Simulation summary

hcp Gd [P63/mmc]
functional: PET-OMat-S (machine-learned potential)
atomic volume: 32.7 Å³/atom
experiment: volume = 33.10 Å³/atom (diffraction)

CsLiS [P63/mmc]
functional: r2SCAN
atomic volume: 27.8 Å³/atom

CuSO4 [Cmcm]
functional: MACE-MPA-0 (machine-learned potential)
atomic volume: 11.9 Å³/atom
experiment: CuSO4 (Pnma): volume = 11.27 Å³/atom (100 K, diffraction)

Mg3HgGe2Se8 [C2]
functional: PBE
atomic volume: 27.3 Å³/atom